{"formula": "Pb5Ge3O11 (lead germanate)", "sg": "#174", "xc": "r2SCAN", "volume [Å^3/atom]": 17.1, "experiment": "volume = 16.79 Å³/atom (diffraction)"}